{"formula": "CZTS (Cu2ZnSnS4)", "sg": "I-4, #82", "case": "-3.6% [110] uniaxial strain", "xc": "revM06", "calculated band-gap energy [eV]": 3.13}
{"formula": "Fe6IrSi", "sg": "R-3m", "xc": "HSE", "calculated band-gap energy [eV]": 0.00}
{"formula": "zircon-type scandium phosphate", "sg": "I41/amd, #141", "case": "uniaxial [100] strain of +2.4%, laterally clamped", "xc": "HSE", "calculated band-gap energy [eV]": 6.57, "measured": "unstrained ScPO4 (I41/amd): optical gap 7.0 eV (single crystal, excitonic)"}
{"formula": "TaNbPdTe6", "sg": "Cm, #8", "xc": "HSE", "calculated band-gap energy [eV]": 0.00}